According to PET-MAD-S 1.6 (machine-learned potential), K2CO3 (potassium carbonate) (space group P6_3/mmc, hexagonal) has an atomic volume of 16.3 A^3/atom. Measurements on K2CO3 (P21/c) find a volume of 15.66 Å³/atom (diffraction).
At the LDA level, ordered Sc0.6In0.2Ga0.2N (space group R3m, rhombohedral) shows an atomic volume of 10.8 A^3/atom.